DFT results

kamiokite (Fe₂Mo₃O₈) by BLYP (remark: in its own antiferromagnetic order) → magnetization M 0.00 μB per atom
TbInO₃ (terbium indium oxide) (P6₃cm, hexagonal) by r²SCAN+rVV10 (remark: 4f levels left out) → calculated E_gap 2.58 eV
orthorhombic LuFeO3 (Pnma) by BEEF-vdW (remark: in its own antiferromagnetic order) → magnetization M 0.00 μB per atom [measured: saturation moment per atom 0.0108 μB (orthoferrite, in a saturating field, weak ferromagnetic moment of canted antiferromagnet)]
Tl₂S (thallium sulfide) (R3, rhombohedral) by rev-vdW-DF2 → a 12.386 Å, lattice parameter c 18.264 Å [measured: a = 12.12, c = 18.175 Å (carlinite)]
gamma-TiAl (P4/mmm) by LDA → formation energy from the elements -0.41 eV/atom [measured: formation enthalpy -0.377 eV per atom]
NaFeO2 (Pna21) by HSE06+D3 → volume 13.2 A^3/atom [measured: volume 13.60 Å³/atom (diffraction)]
orthorhombic CaCl₂ (Pnnm, orthorhombic) by MS2 → formation energy from the elements -2.57 eV/atom [measured: formation enthalpy -795 kJ/mol (298.15 K)]
Ca₂Fe₂O₅ (calcium iron oxide) (Pnma, orthorhombic) by r²SCANh → elastic modulus C33 235 GPa, elastic modulus C44 71.5 GPa, elastic modulus C66 67.9 GPa